{"compound": "MoWC₂", "space_group": "#187", "method": "GGA-PBE", "average volume per atom [Å³ per atom]": 10.5}
{"compound": "zinc blende boron phosphide", "space_group": "#216", "system": "pressure: 6 GPa", "method": "TPSS", "harmonic mean of the directional hole effective masses [m0]": 0.292}
{"compound": "TiHf₂Si₃", "space_group": "#164", "method": "vdW-DF-cx", "average volume per atom [Å³ per atom]": 17.8}
{"compound": "C15 CaPt2", "space_group": "Fd-3m", "method": "r²SCAN", "e-ph coupling constant": 0.538, "300 K electron mean free path [nm]": 4.912}
{"compound": "AlBaSiH", "space_group": "#156", "method": "GGA-PBEsol", "lattice parameter a [Å]": 4.300, "cell length c [Å]": 5.082, "density [g/cc]": 3.946, "mean nearest-neighbour (NN) spacing [Å]": 2.140, "minimum first-shell coordination distance d_min of Si [Å]": 2.512, "d_max from Si to its first coordination shell [Å]": 2.512, "lab value": "a = 4.309 Å (powder)"}
{"compound": "AgRhRu₂", "space_group": "#156", "method": "r²SCAN", "DOS near EF (about ±0.2 eV) [states/eV per atom]": 0.997, "mean carrier speed at the Fermi energy [10⁵ m/s]": 4.327, "arithmetic mean of the Voigt and Reuss shear moduli [GPa]": 96.62, "E_VRH [GPa]": 253.5, "elastic stiffness constant C11 [GPa]": 443.8, "elastic stiffness constant C12 [GPa]": 178.3}
{"compound": "Al₂BP₃", "space_group": "#156", "system": "-2.4% (0001) biaxial strain", "method": "PET-OMat-S (machine-learned potential)", "elastic strain energy [meV per atom]": 12.39, "average in-plane stress (σxx + σyy)/2 (tensile > 0) [GPa]": -4.770}
{"compound": "β-HgS", "space_group": "F-43m", "system": "at 2 GPa", "method": "SevenNet-0 (machine-learned potential)", "average volume per atom [Å³ per atom]": 26.1, "lab value": "HgS (F-43m) at ambient pressure: volume 25.05 Å³/atom (diffraction)"}
{"compound": "Cu₂La", "space_group": "#191", "method": "r²SCAN", "lowest zone-centre optic mode frequency (negative when imaginary) [cm^-1]": 118.5, "e-ph resistivity at 300 K (I ∥ ab) [μΩ-cm]": 16.81, "c-axis resistivity due to electron-phonon scattering at 300 K [μΩ-cm]": 28.15, "e-ph coupling constant": 0.458, "300 K electron mean free path [nm]": 6.219}
{"compound": "anatase TiO2", "space_group": "I41/amd", "method": "r²SCAN", "average electron effective mass [m0]": 0.63, "lab value": "electron mass 1 m_e (anatase, single crystal)"}
{"compound": "Cr3Si-type trimolybdenum silicide", "method": "PET-OMAD-S (machine-learned potential)", "arithmetic mean of the Voigt and Reuss shear moduli [GPa]": 136.8, "E_VRH [GPa]": 346.5, "elastic stiffness constant C11 [GPa]": 486.6, "elastic stiffness constant C12 [GPa]": 128.4, "elastic stiffness constant C44 [GPa]": 114.1, "Poisson's ratio (Hill)": 0.267, "lab value": "Young's modulus 295 GPa (A15), C11 505 GPa (single crystal, nanoindentation), C44 130 GPa (single crystal, nanoindentation)"}
{"compound": "B2 InPd", "method": "GGA-PBEsol", "compression modulus [GPa]": 137}
{"compound": "In₂Cu", "space_group": "#140", "system": "in the AgIn₂ lattice", "method": "GGA-PBEsol", "ρλ along the c-axis [10⁻¹⁶ Ω m²]": 8.955}
{"compound": "Li₃As (lithium arsenide)", "space_group": "#225", "method": "GW (G₀W₀@PBE)", "calculated band gap [eV]": 1.94}
{"compound": "3R-CaSi2", "space_group": "R-3m", "system": "at 1 GPa", "method": "r²SCAN", "remark": "doubtful", "e-ph resistivity at 300 K (I ∥ ab) [μΩ-cm]": 48.52, "c-axis resistivity due to electron-phonon scattering at 300 K [μΩ-cm]": 32.45, "e-ph coupling constant": 0.155, "300 K electron mean free path [nm]": 15.31, "lab value": "CaSi2 (3-layer polytype, R-3m) at ambient pressure: resistivity 33.2 μΩ cm (polycrystal, 273 K)"}
{"compound": "SnCu₂Ag", "space_group": "#187", "method": "GGA-PBE", "formation enthalpy [eV/atom]": 0.16}
{"compound": "wurtzite ZnO", "space_group": "P63mc", "system": "at 4 GPa", "method": "PET-MAD-S 1.6 (machine-learned potential)", "average volume per atom [Å³ per atom]": 11.5, "lab value": "ZnO (P63mc) at ambient pressure: volume 11.90 Å³/atom (293 K, diffraction)"}
{"compound": "HfSiSe (hafnium silicon selenide)", "space_group": "#129", "system": "in the HfSiS lattice", "method": "HSE", "calculated band gap [eV]": 0.00}
{"compound": "K4ZnAsP", "space_group": "R3m", "method": "GGA-PBEsol", "formation enthalpy [eV/atom]": -0.40}
{"compound": "AlGa₂P₃", "space_group": "#44", "method": "GGA-PBEsol", "density [g/cc]": 3.549, "mean nearest-neighbour (NN) spacing [Å]": 2.357, "lattice parameter a [Å]": 3.856, "unit-cell parameter b [Å]": 11.56, "cell length c [Å]": 5.445, "average of the 4 shortest interatomic distances from the P site [Å]": 2.359}
{"compound": "Al₂RhIr", "space_group": "#123", "method": "PET-OMAD-S (machine-learned potential)", "shear sound speed (polycrystalline) [km s⁻¹]": 3.131, "Debye characteristic temperature from elastic data [K]": 439.1}
{"compound": "MoAg", "space_group": "#129", "method": "AM05", "DOS near EF (about ±0.2 eV) [states/eV per atom]": 0.757, "mean carrier speed at the Fermi energy [10⁵ m/s]": 4.012}
{"compound": "ZrHfBSi", "space_group": "#123", "method": "GGA-PBEsol", "remark": "doubtful", "ωp ∥ c [eV]": 5.455}
{"compound": "NaCs₃I₄", "space_group": "#221", "method": "GGA-PBEsol", "remark": "doubtful: the cell and its end members may not have kept one structure", "E_mix (ref. NaI and CsI, both Fm-3m) [meV per atom]": 66.83}
{"compound": "InP (indium phosphide)", "system": "-2.4% uniaxial deformation along [110]", "method": "GFN1-xTB (tight binding)", "elastic strain energy [meV per atom]": 3.520, "applied uniaxial stress (σ > 0 for tension) [GPa]": -1.772}
{"compound": "Nb₂TaCN₂", "space_group": "#156", "method": "r²SCAN", "formation enthalpy [eV/atom]": -1.01}
{"compound": "hcp Ag", "space_group": "P63/mmc", "method": "DFT-LDA", "average volume per atom [Å³ per atom]": 16.0, "lab value": "volume 17.81 Å³/atom (diffraction)"}
{"compound": "Pt2Ga3", "space_group": "P-3m1", "system": "on the lattice of Pt2Cu3", "method": "GGA-PBEsol", "DOS near EF (about ±0.2 eV) [states/eV per atom]": 0.212, "polarization-averaged intraband plasma energy [eV]": 5.680, "intraband plasma energy for polarisation parallel to the basal plane [eV]": 6.199, "ωp ∥ c [eV]": 4.465, "ρ0λ averaged over transport directions [10⁻¹⁶ Ω m²]": 14.42, "in-plane ρλ product [10⁻¹⁶ Ω m²]": 12.36}
{"compound": "ZrTaCN", "space_group": "P4/mmm", "method": "SCAN", "remark": "doubtful: it includes the strain energy of another functional's geometry", "formation enthalpy [eV/atom]": -1.22}
{"compound": "scheelite-type SrMoO4", "space_group": "I41/a", "method": "DFT-LDA", "formation enthalpy [eV/atom]": -2.87, "lab value": "formation enthalpy -371.3 kcal/mol (298 K)"}
{"compound": "Ba₂Si (dibarium silicide)", "space_group": "#62", "method": "PET-OMAD-S (machine-learned potential)", "remark": "without LO-TO splitting", "highest optical phonon frequency at Γ [cm^-1]": 216}
{"compound": "Li (lithium)", "space_group": "#229", "system": "-2.25% (111) biaxial strain", "method": "MEAM (force field)", "average volume per atom [Å³ per atom]": 21.3, "lab value": "unstrained Li (Im-3m): volume 21.63 Å³/atom (293 K, diffraction)"}